Simulation summary

Within r2SCAN, GdO(OH) (space group Pmn21) is found to have a largest atomic moment of 6.87 μB, a magnetisation of 0.00 T and a lead of parallel spins over the best other order of -4 meV per magnetic atom.
PdRhEu₂ (space group Pmma) was studied in r2SCAN (remark: the magnetic order is undecided), where its largest atomic moment equals 6.79 μB, its magnetisation equals 0.00 T, its size of the spin polarisation at Fermi level equals 0.0 % and its lead of parallel spins over the best other order equals -2 meV per magnetic atom.
Fe₂O₃ (space group P2₁/m) was studied in r2SCAN+U, where its largest atomic moment equals 3.91 μB, its magnetisation equals 0.00 T and its lead of parallel spins over the best other order equals -239 meV per magnetic atom. Experiment gives Fe2O3 (α, R-3c) an ordered moment of 4.9 μB (for Fe). Experiment gives Fe2O3 (γ, spinel, Fd-3m) a saturation magnetisation of 0.5 T.
Within r2SCAN, Ni₈Co₉Th₂ (space group C2/m) is found to have a largest atomic moment of 1.91 μB, a magnetisation of 0.88 T, a size of the spin polarisation at Fermi level of 59 % and a lead of parallel spins over the best other order of 115 meV per magnetic atom.
BiCu3O2(SeO3)2Cl (space group Pmmn) was studied in r2SCAN+rVV10 (remark: the magnetic order is undecided), where its largest atomic moment equals 0.68 μB, its magnetisation equals 0.16 T and its lead of parallel spins over the best other order equals 0.0 meV per magnetic atom.
ReRbN₃Cl₅ (space group Immm) was studied in r2SCAN+rVV10, where its largest atomic moment equals 0.99 μB and its lead of parallel spins over the best other order equals -135 meV per magnetic atom.
LiCo3C (space group Pm-3m) was studied in r2SCAN, where its largest atomic moment equals 1.55 μB, its magnetisation equals 1.00 T, its size of the spin polarisation at Fermi level equals 32 % and its lead of parallel spins over the best other order equals 7.3 meV per magnetic atom.
Within PBE+U, VMgAc₂O₆ (space group Pmna) is found to have a largest atomic moment of 0.76 μB, a magnetisation of 0.00 T and a lead of parallel spins over the best other order of -36 meV per magnetic atom.
Rb2AcUSe4 (space group R-3m) was studied in PBE, where its largest atomic moment equals 2.62 μB, its magnetisation equals 0.13 T, its size of the spin polarisation at Fermi level equals 100 % and its lead of parallel spins over the best other order equals 0.0 meV per magnetic atom.
Within r2SCAN+U, ReVBr₆ (space group P3̄1m) is found to have a largest atomic moment of 2.38 μB and a magnetisation of 0.00 T.
Within PBE, PtIrCeB (space group P3₂12) is found to have a largest atomic moment of 0.48 μB, a magnetisation of 0.09 T, a size of the spin polarisation at Fermi level of 79 % and a lead of parallel spins over the best other order of 3 meV per magnetic atom.
CoI₂ (space group C2) was studied in r2SCAN+U, where its largest atomic moment equals 2.59 μB, its magnetisation equals 0.00 T and its lead of parallel spins over the best other order equals -27 meV per magnetic atom.
Within PBE, EuGe (space group P4/mmm) is found to have a largest atomic moment of 6.76 μB, a magnetisation of 0.00 T, a size of the spin polarisation at Fermi level of 0.0 % and a lead of parallel spins over the best other order of -26 meV per magnetic atom.
V₂KF₇ (space group I4/mmm) was studied in r2SCAN+U, where its largest atomic moment equals 1.42 μB, its magnetisation equals 0.00 T and its lead of parallel spins over the best other order equals -9 meV per magnetic atom.
Within r2SCAN+U, Co₃LiGe₂O₈ (space group C2/m) is found to have a largest atomic moment of 3.00 μB, a magnetisation of 0.00 T and a lead of parallel spins over the best other order of -11.1 meV per magnetic atom.
Na2OsTaO6 (space group P21/c) was studied in r2SCAN, where its largest atomic moment equals 1.07 μB, its magnetisation equals 0.00 T and its lead of parallel spins over the best other order equals -268 meV per magnetic atom.
VRbP₂S₇ (space group C2) was studied in r2SCAN+rVV10, where its largest atomic moment equals 1.69 μB, its magnetisation equals 0.00 T and its lead of parallel spins over the best other order equals -3 meV per magnetic atom.
Pd₂FeNaO₆ (space group P2₁/m) was studied in r2SCAN+U, where its largest atomic moment equals 3.98 μB and its magnetisation equals 0.00 T.
Within r2SCAN+U, InFeGe₂O₇ (space group C2) is found to have a largest atomic moment of 4.03 μB, a magnetisation of 0.00 T and a lead of parallel spins over the best other order of -9 meV per magnetic atom.
Within r2SCAN+U, MoVCrO₆ (space group Cmmm) is found to have a largest atomic moment of 2.38 μB, a magnetisation of 0.63 T and a lead of parallel spins over the best other order of 9 meV per magnetic atom.
double perovskite TiNiLa₂O₆ was studied in r2SCAN+U, where its largest atomic moment equals 1.69 μB, its magnetisation equals 0.00 T and its lead of parallel spins over the best other order equals -6 meV per magnetic atom. As measured, it has an ordered moment of 2.05 μB (for Ni, 1.5 K, neutron powder diffraction).
Within r2SCAN+U, Fe₂MnLi₃F₁₂ (space group Imm2) is found to have a largest atomic moment of 4.04 μB, a magnetisation of 0.00 T and a lead of parallel spins over the best other order of -34 meV per magnetic atom.
Within r2SCAN+U, BaFe5O7 (space group P1) is found to have a largest atomic moment of 3.68 μB, a magnetisation of 0.28 T and a lead of parallel spins over the best other order of -88 meV per magnetic atom.
Within r2SCAN+U, Ni₂Li₅SbO₈ (space group C2/m) (remark: the magnetic order is undecided) is found to have a largest atomic moment of 1.03 μB, a magnetisation of 0.17 T and a lead of parallel spins over the best other order of 1 meV per magnetic atom.
MnBiSe₂I (space group C2/m) was studied in r2SCAN+rVV10, where its largest atomic moment equals 4.41 μB, its magnetisation equals 0.00 T and its lead of parallel spins over the best other order equals -25 meV per magnetic atom.
Fe₂Rb₄O₃ (space group C2/m) was studied in r2SCAN, where its largest atomic moment equals 2.50 μB.
PaGeTe (space group I4/mmm) was studied in r2SCAN (remark: the magnetic order is undecided), where its largest atomic moment equals 0.46 μB, its magnetisation equals 0.00 T, its size of the spin polarisation at Fermi level equals 0.0 % and its lead of parallel spins over the best other order equals -3 meV per magnetic atom.
Within r2SCAN, CuCr₂O₁₂S₂ (space group P1̄) is found to have a largest atomic moment of 1.97 μB, a magnetisation of 0.05 T, a size of the spin polarisation at Fermi level of 100 % and a lead of parallel spins over the best other order of -37 meV per magnetic atom.
MoNbMn₂O₆ (space group R3) was studied in r2SCAN+U, where its largest atomic moment equals 4.17 μB, its magnetisation equals 0.69 T and its lead of parallel spins over the best other order equals -81 meV per magnetic atom.
FeCeGe₃ (space group I4mm) was studied in PBE, where its largest atomic moment equals 0.41 μB, its magnetisation equals 0.00 T, its size of the spin polarisation at Fermi level equals 0.0 % and its lead of parallel spins over the best other order equals -3 meV per magnetic atom.
Ni₂Co₃Zr (space group P6/mmm) was studied in PBE, where its largest atomic moment equals 1.46 μB, its magnetisation equals 0.65 T, its size of the spin polarisation at Fermi level equals 54 % and its lead of parallel spins over the best other order equals 20 meV per magnetic atom.
Within r2SCAN+U, SrAcTi2O6 (space group Fm-3m) is found to have a largest atomic moment of 0.36 μB, a magnetisation of 0.09 T, a size of the spin polarisation at Fermi level of 97 % and a lead of parallel spins over the best other order of 8 meV per magnetic atom.